L12 Ni3Si, under uniaxial strain of -2.4% in the [110] direction
functional: PET-OMat-S (machine-learned potential)
average volume per atom: 11 Å³/atom

Pb2Si (Fm-3m)
functional: PET-MAD-S 1.6 (machine-learned potential)
average volume per atom: 29 Å³/atom

AlB2-type HfB2 (P6/mmm), -2.4% uniaxial strain along [0001]
functional: PBE
average volume per atom: 10 Å³/atom
measured: unstrained HfB2 (P6/mmm): volume 9.90 Å³/atom (diffraction)

VTa3N4 (P-6m2)
functional: PET-OMAD-S (machine-learned potential)
average volume per atom: 10 Å³/atom

rock-salt ZrN
functional: r²SCAN
average volume per atom: 12 Å³/atom
measured: volume 11.99 Å³/atom (diffraction)

Ti3CN2 (I4/mmm, No. 139)
functional: rev-vdW-DF2
average volume per atom: 10 Å³/atom

fcc Ir
functional: PBEsol
average volume per atom: 14 Å³/atom
measured: volume 14.15 Å³/atom (diffraction)

TiNbMo2 (P2/m)
functional: r²SCAN
average volume per atom: 16 Å³/atom

alpha-Mg3Sb2, under uniaxial strain of -0.5% in the [11-20] direction
functional: r²SCAN
average volume per atom: 26 Å³/atom
measured: unstrained Mg3Sb2 (P-3m1): volume 26.18 Å³/atom (diffraction)

OsC2 (Pmmn, No. 59)
functional: PBEsol
average volume per atom: 11 Å³/atom

rutile ZnF2 (P42/mnm, No. 136), external pressure of 12 GPa
functional: AM05
average volume per atom: 11 Å³/atom
measured: ZnF2 (P42/mnm) at ambient pressure: volume 11.56 Å³/atom (293 K, diffraction)

zinc-blende AlAs (F-43m, No. 216), external pressure of 8 GPa
functional: PBE+rVV10L
average volume per atom: 21 Å³/atom
measured: AlAs (F-43m) at ambient pressure: volume 22.67 Å³/atom (diffraction)

ZnAl2O4 spinel, under uniaxial strain of +2.4% in the [001] direction
functional: PBEsol+D3
average volume per atom: 10 Å³/atom
measured: unstrained ZnAl2O4 (Fd-3m): volume 9.44 Å³/atom (diffraction)

B2 MgLa (Pm-3m, No. 221), under uniaxial strain of +2% in the [001] direction
functional: r²SCAN
average volume per atom: 32 Å³/atom
measured: unstrained MgLa (Pm-3m): volume 31.29 Å³/atom (diffraction)

A15 Mo3Al, external pressure of 12 GPa
functional: r²SCAN
average volume per atom: 14 Å³/atom

CrB-type NiB, -2.4% biaxial strain parallel to (100)
functional: LDA
average volume per atom: 8 Å³/atom
measured: unstrained NiB (Cmcm): volume 8.02 Å³/atom (diffraction)

Al2AsN (P-4m2, No. 115)
functional: PBEsol
average volume per atom: 16 Å³/atom

rock-salt TiC
functional: LDA
average volume per atom: 10 Å³/atom
measured: volume 10.13 Å³/atom (diffraction)

TiMoN (I41md, No. 109)
functional: MACE-MPA-0 (machine-learned potential)
average volume per atom: 12 Å³/atom

Al3AsSb2 (I-4m2)
functional: PET-OMat-S (machine-learned potential)
average volume per atom: 28 Å³/atom

Nb2ZrCN2 (P3m1, No. 156)
functional: r²SCAN
average volume per atom: 11 Å³/atom

NaPF6 (Fm-3m, No. 225)
functional: CHGNet 0.3.0 (machine-learned potential)
average volume per atom: 15 Å³/atom
measured: volume 13.79 Å³/atom (diffraction)

sphalerite (ZnS), -2% biaxial strain parallel to (001)
functional: PET-OMAD-S (machine-learned potential)
average volume per atom: 19 Å³/atom
measured: unstrained ZnS (F-43m): volume 19.84 Å³/atom (diffraction)

TiTaMo2 (Fm-3m, No. 225)
functional: r²SCAN
average volume per atom: 16 Å³/atom

InAuPdGe (P3m1, No. 156)
functional: PBEsol
average volume per atom: 19 Å³/atom

zinc-blende SiGe (F-43m)
functional: r²SCAN
average volume per atom: 21 Å³/atom

BeHgS2 (P-4m2, No. 115)
functional: revPBE+D3(BJ)
average volume per atom: 19 Å³/atom

BaGaSnH (P3m1, No. 156)
functional: PET-OMAD-S (machine-learned potential)
average volume per atom: 23 Å³/atom

ordered Mg0.5Cd0.5S (P3m1, No. 156)
functional: LDA
average volume per atom: 23 Å³/atom

CuAl (P2/m, No. 10)
functional: PET-MAD-S 1.6 (machine-learned potential)
average volume per atom: 13 Å³/atom
measured: CuAl (C2/m): volume 14.03 Å³/atom (diffraction)

L12 LaPd3 (Pm-3m, No. 221)
functional: PBE
average volume per atom: 19 Å³/atom
measured: volume 18.98 Å³/atom (diffraction)

B1 NaI
functional: PBEsol
average volume per atom: 33 Å³/atom
measured: volume 33.90 Å³/atom (diffraction)